Calculated properties

At the r²SCAN level, AuCu3InBi [P-6m2] shows a mass density of 10.75 g/cm^3, a mean nearest-neighbour distance of 2.604 Å, a cell length a of 4.599 Å, a c-axis length of 5.997 Å and an Au-site bond length averaged over the 11 nearest neighbours of 2.870 Å.

According to PBE+D3(BJ), HfPtTe₄ [P2/m, monoclinic] has a mass density of 9.126 g/cm^3, a mean nearest-neighbour distance of 2.769 Å, a cell length a of 6.045 Å, a lattice constant b of 3.988 Å, a c-axis length of 6.673 Å and a β (conventional cell) of 91.02 deg.

According to PBE, AlInGa₂O₆ [Cm, monoclinic] has a mass density of 5.346 g/cm^3, a mean nearest-neighbour distance of 1.882 Å, a cell length a of 11.55 Å, a lattice constant b of 3.166 Å, a c-axis length of 6.767 Å and a β (conventional cell) of 108.8 deg.

According to PBEsol, Ni3Pd3Sn2 [Pmm2] has a mass density of 10.71 g/cm^3, a mean nearest-neighbour distance of 2.627 Å, a cell length a of 4.415 Å, a lattice constant b of 5.564 Å, a c-axis length of 4.626 Å and a Pd-site bond length averaged over the 12 nearest neighbours of 2.730 Å.

At the r²SCAN level, Ca4Nb2O9 [P-3m1] shows a mass density of 3.844 g/cm^3, a mean nearest-neighbour distance of 2.078 Å, a cell length a of 5.660 Å, a c-axis length of 7.633 Å and a mean first-shell distance at the Ca site of 2.668 Å.

According to PBE, TiMo₂ [P3̄m1, trigonal] has a mass density of 8.375 g/cm^3, a mean nearest-neighbour distance of 2.706 Å, a cell length a of 4.429 Å, a c-axis length of 2.798 Å and a Ti-site bond length averaged over the 8 nearest neighbours of 2.754 Å.

According to PBE, seifertite (SiO₂) has a mass density of 4.215 g/cm^3, a mean nearest-neighbour distance of 1.779 Å, a cell length a of 4.114 Å, a lattice constant b of 5.082 Å, a c-axis length of 4.528 Å and a Si-site bond length averaged over the 6 nearest neighbours of 1.801 Å. When it is measured, the density is 4.3 g/cm³ (seifertite) and a = 4.099, b = 5.018, c = 4.547 Å (powder, on the paper's own axes).

At the PBE level, BiVO3 [P4mm] shows a mass density of 8.106 g/cm^3, a mean nearest-neighbour distance of 2.028 Å, a cell length a of 4.043 Å, a c-axis length of 3.858 Å and a V-site bond length averaged over the 5 nearest neighbours of 1.992 Å.